hexagonal Cr₃Ta₄V₅ [P6̄m2, hexagonal]
functional: r2SCAN
volume: 14.5 Å³ per atom

monoclinic CaNb₂O₈Th [C2, monoclinic]
functional: HSE06
calculated band gap: 5.32 eV

tetragonal CdSb₂Si [I4̄2d, tetragonal]
functional: G0W0 with spin-orbit coupling
calculated band gap: 0.79 eV

tetragonal CrO₄Ta [P4₂/n, tetragonal]
functional: r²SCAN+U
shear modulus: 40 GPa
Young's modulus: 108 GPa
experimental value: CrO4Ta (alloy, P42/mnm): shear modulus = 107 GPa, Young's modulus = 268 GPa

triclinic Ag₂As₂FeMn₃Ni₃O₂₄P₄Pt [P1, triclinic]
functional: r²SCAN+U
largest atomic moment: 4.27 μB
magnetisation: 0.00 T
lead of parallel spins over the best other order: -7 meV per magnetic atom

monoclinic F₂OS [Cm, monoclinic]
functional: HSE06+D3
volume: 18.2 Å³ per atom

triclinic Ag₂Cd₃I₁₈Mg₅ [P1, triclinic]
functional: r²SCAN+rVV10
volume: 34.6 Å³ per atom

monoclinic N₄W₂Zr [Cc, monoclinic], (100) facet
functional: r2SCAN
remark: may be polar
surface energy: 2.57 J/m²

cubic Mg₆MnS₈ [Fm3̄m, cubic]
functional: an independent-particle absorption spectrum (r²SCAN, shifted to HSE06's gap)
remark: by direct transitions alone, 0.47 eV above the indirect gap
photon energy at which absorption reaches 1 per μm: 1.81 eV

SrCa3Si8 [P-3m1]
functional: r2SCAN
density: 2.73 g/cm³
energy above competing phases: 18 meV/atom
cohesive energy: 4.19 eV/atom
states at Fermi level: 0.16 per eV per atom

monoclinic HoIr₃O₆ [C2/m, monoclinic]
functional: HSE06
remark: 4f levels left out
calculated band gap: 3.31 eV

tetragonal PSn
functional: r2SCAN
resistivity at 300 K of a square wire 8 nm wide in r2SCAN: 17.1 μΩ cm

tetragonal F₆MnV₂ [P4₂/mnm, tetragonal]
functional: r²SCAN+U
volume: 12.7 Å³ per atom

hexagonal BiSc [P6₃/mmc, hexagonal]
functional: phonons alone in r²SCAN, at 300 K
mean free path of electrons at 300 K in r2SCAN: 25.8 nm

KGa2F6 [F-43m]
functional: r2SCAN
spin polarisation of the current, negative for the minority spin: 0.00 %
lowest plasma frequency of any direction: 2.88 eV
highest plasma frequency of any direction: 2.88 eV
resistivity times mean free path: 32.6 10⁻¹⁶ Ω m²
resistivity times mean free path, along the best axis: 32.6 10⁻¹⁶ Ω m²
resistivity times mean free path, along the worst axis: 32.6 10⁻¹⁶ Ω m²

monoclinic AlC₄N₁₄NaOSi₆ [P2₁, monoclinic]
functional: PBE0
electronic permittivity: 2.94
lowest optical vibration at Γ: 18 cm⁻¹
highest vibration at Γ, with the longitudinal shift: 2400 cm⁻¹